Sr2AlIn3 in Cm by MACE-MPA-0 (machine-learned potential) => lowest optical phonon at the zone centre (negative if imaginary) 55.72 cm⁻¹
In$_{3}$AsS$_{2}$Se$_{4}$ in Cm, in the Sb$_{3}$AsS$_{2}$Se$_{4}$ lattice by MACE-MPA-0+D3(BJ) (machine-learned potential) => lowest optical phonon at the zone centre (negative if imaginary) -31.03 cm⁻¹
Bi$_{2}$In$_{2}$AuAg in F222 by PET-MAD-S 1.6 (machine-learned potential) => lowest optical phonon at the zone centre (negative if imaginary) 14.24 cm⁻¹
GaAlAg$_{2}$S$_{4}$ in I$\bar{4}$ by DFT (PBEsol) => static dielectric constant 9.2
Mn$_{2}$CaAs$_{2}$ in P$\bar{3}$m1 by HISS (remark: not the ground state) => volume 23.1 Å³ per atom
Ti$_{4}$PN$_{2}$S in P$\bar{6}$m2 by MACE-MPA-0 (machine-learned potential) => shear modulus (Hill average) 117.5 GPa, Young's modulus (Hill average) 292.9 GPa, elastic constant C11 329.5 GPa, elastic constant C12 107.1 GPa, elastic constant C13 138.9 GPa, elastic constant C33 306.8 GPa
AlNaSe$_{2}$ in R3m by r²SCAN-L => volume 21.2 Å³ per atom [experiment: AlNaSe2 (C2/c): volume 24.88 Å³/atom (diffraction)]
MgB$_{2}$SeS$_{3}$ in Cm, +2.25% isotropic strain within the (100) plane by hybrid DFT (HSE06) => calculated smallest direct gap 3.154 eV, energy relative to the unstrained cell 6.642 meV/atom, mean in-plane stress, positive in tension 2.533 GPa
4H-zinc(II) sulfide, at p = 2.5 GPa by evGW@r²SCAN => calculated band gap 4.20 eV [experiment: ZnS (4H, P63mc) at ambient pressure: band gap 3.85 eV]
WTi$_{2}$C$_{2}$Si in P3m1 by DFT (r2SCAN) => formation energy -0.61 eV per atom
Zn$_{2}$Co$_{2}$Ge in P$\bar{3}$m1 by r²SCAN-L => volume 13.5 Å³ per atom
Rh$_{4}$Zr$_{4}$As$_{3}$P in P$\bar{4}$3m by hybrid DFT (HSE06) (remark: doubtful: it includes the strain energy of another functional's geometry) => energy of mixing from ZrRhAs and ZrRhP in the F-43m structure 3.612 meV/atom